Computed values

tellurium-I | PBE | shear modulus (Hill average): 14.65 GPa | Young's modulus (Hill average): 35.57 GPa | elastic constant C11: 28.78 GPa | elastic constant C12: 6.93 GPa | elastic constant C13: 19.62 GPa; vs observed: shear modulus 16.7 GPa (A8), Young's modulus 41.2 GPa (A8), C11 33 GPa (single crystal), C12 8.45 GPa (single crystal), C13 25 GPa (single crystal, 295 K, sound velocity)